Computed values

hybrid DFT (HSE06) predicts that C14 HfAl2 has a heat of formation of -0.50 eV per atom.

rVV10 gives the potassium niobium oxide K4Nb6O17 (Pna21) a heat of formation of -2.77 eV per atom.

B3LYP gives intermetallic CeNi2Al3 (P6/mmm) a heat of formation of -0.73 eV per atom.

BLYP gives Li2In2GeS6 (Cc) a heat of formation of -0.81 eV per atom.

rVV10 predicts that C11b Hf2Cu has a heat of formation of -0.17 eV per atom.

When LaNi5 (P6/mmm) is measured, the formation enthalpy is -157.8 kJ/mol (298 K, direct reaction calorimetry). DFT (LDA) predicts that CaCu5-type LaNi5 (P6/mmm) has a heat of formation of -0.27 eV per atom.

When Mg2Ge (Fm-3m) is measured, the formation enthalpy is -115 kJ/mol, or -0.399 eV/atom (CaF2 type (C1), 298 K). PET-OMATPES (a learned potential that was trained on r2SCAN), at its own relaxed structure and not DFT's predicts that cubic Mg2Ge has a heat of formation of -0.35 eV per atom.

r2SCAN+rVV10 predicts that Ca2AlTaO6 (P21/c) has a heat of formation of -3.43 eV per atom.

Experimentally, PdAl (phase not stated) has a formation enthalpy of -185 kJ/mol. r2SCAN+D3 gives CsCl-type PdAl a heat of formation of -0.90 eV per atom.

When Co2TiGa (Fm-3m) is measured, the formation enthalpy is -216.8 kJ/mol (powder, 298 K, high-temperature direct synthesis calorimetry). PET-OMat (a learned potential that was trained on PBE), at its own relaxed structure and not DFT's predicts that Co2TiGa (Fm-3m) has a heat of formation of -0.52 eV per atom.

Experiment gives Si3N4 (Fd-3m) a formation enthalpy of -776 kJ/mol (powder, oxide melt drop solution calorimetry). hybrid DFT (HSE06) gives gamma-Si3N4 (Fd-3m) a heat of formation of -1.05 eV per atom.

r2SCAN+rVV10 predicts that NaInTe2 (I4/mcm) has a heat of formation of -0.73 eV per atom.

DFT (PBE) predicts that α-Cs3Sb2Cl9 (P321) has a heat of formation of -1.48 eV per atom.

HSE06+D3 gives Sr3Cu2Sc2O5S2 (I4/mmm) a heat of formation of -2.67 eV per atom.

In experiments on Cr3B4 (Immm), the formation enthalpy is -0.4163 eV/atom (orthorhombic, 298 K). PBE0 predicts that the chromium boride Cr3B4 (Immm) has a heat of formation of -0.21 eV per atom.

When YCl3 (C2/m) is measured, the formation enthalpy is -1000 kJ/mol (298 K, evaluated from experimental literature data). r2SCAN+D3 predicts that YCl3 (C2/m) has a heat of formation of -2.68 eV per atom.

Experimentally, Pt5Se4 (P21/c) has a formation enthalpy of -265.4 kJ/mol (298 K). rev-vdW-DF2 gives Pt5Se4 (P21/c) a heat of formation of -0.29 eV per atom.

r2SCAN, corrected for spin-orbit coupling predicts that LaVI5O16 (P21/c) has a heat of formation of -1.02 eV per atom.

HSEsol predicts that the potassium rhenium hydride K2ReH9 (P-62m) has a heat of formation of -0.35 eV per atom.

PBE0 gives Na2In2GeS6 (Cc) a heat of formation of -0.88 eV per atom.

BEEF-vdW gives IrSi3 (P63mc) a heat of formation of 0.13 eV per atom.

DFT (LDA) gives the barium ruthenium oxide Ba4Ru3O10 (Cmce) a heat of formation of -2.27 eV per atom.

DFT (r2SCAN) gives the ytterbium boride YbB6 (Pm-3m) a heat of formation of -0.49 eV per atom.

vdW-DF2 gives marcasite-type RuAs2 (Pnnm) a heat of formation of -0.20 eV per atom.

MS2 gives Zn2MoO4(TeO3) (P21) a heat of formation of -1.55 eV per atom.

r2SCAN+rVV10, corrected for spin-orbit coupling gives monoclinic TlGaSe2 a heat of formation of -0.63 eV per atom.

DFT (LDA) gives Laves phase RbBi2 a heat of formation of -0.36 eV per atom.

optB88-vdW gives intermetallic Ni2NbAl (Fm-3m) a heat of formation of -0.45 eV per atom.

As measured, LaC2 (I4/mmm) has a formation enthalpy of -17 kcal/mol (298 K). DFT (r2SCAN) gives alpha-LaC2 a heat of formation of -0.30 eV per atom.

In experiments on Be2SiO4 (R-3), the formation enthalpy is -2143 kJ/mol (phenacite, 298 K). HSE06+D3 gives Be2SiO4 (R-3) a heat of formation of -2.92 eV per atom.

optB88-vdW gives intermetallic PrPt2 (Fd-3m) a heat of formation of -1.07 eV per atom.

hybrid DFT (HSE06) gives α-B6O a heat of formation of -0.74 eV per atom.